How well do first-principles methods describe akatoreite (Mn9Al2Si8O24(OH)8)?

Volume. Calculations give 10.43 Å³/atom with r²SCAN+U and 10.3 Å³/atom with r²SCAN+U+rVV10. Measurements give 10.39 Å³/atom (diffraction).

Density. Calculations give 3.49 g/cm³ with r²SCAN+U and 3.53 g/cm³ with r²SCAN+U+rVV10. Measurements give 3.48 g/cm³ (akatoreite, measured specific gravity).